Crystal	Space group	Case	Method	Remark	Result	experimental value
Ba₂CdP₂	Cmc2₁, #36	-	r²SCAN	-	lattice constant a 4.497 Å; lattice constant b 17.09 Å; lattice constant c 8.010 Å; density 4.845 g/cm³; mean distance to the nearest neighbour 2.886 Å; shortest distance between two atoms 2.671 Å	a = 4.473 Å (single crystal, 200 K, single-crystal X-ray diffraction, on the paper's own axes)
Hf₄Mn(110) slab	I4/m, #87	slab thickness = 10.9 Å	HSE	doubtful: it includes the strain energy of another functional's geometry	surface energy 1.79 J/m²	-
HfZr₂C₃(101̄0) slab	P3̄m1, #164	slab thickness = 5.7 Å	MACE-MPA-0 (machine-learned potential)	-	surface energy 3.39 J/m²	-
BaSrCu	P1, #1	-	vdW-DF3-opt1	-	calculated gap between filled and empty levels 0.000 eV	-
Na₂TiO₃	-	(001) film, about 8 Å thick, with lithium in place of the outermost sodium	HSEsol	-	ionization energy 7.33 eV	-
BeZnGe2As4	I-4	(100) surface, 11.0 Å film	r2SCAN+D3(BJ)-ATM	-	electron affinity 4.34 eV	-
SrCa₅Ag₆	P2/m, #10	Sr_Ca⁰ center (site 3 of 3), supercell size: 24 atoms	HSE12s	-	density of states within about 0.4 eV of the Fermi level 0.603 states/eV per atom	-
Ag₅Cu	Amm2, #38	Pt_Cu center, 1 out of 6	GGA-PBEsol	-	density of states within about 0.4 eV of the Fermi level 0.284 states/eV per atom	-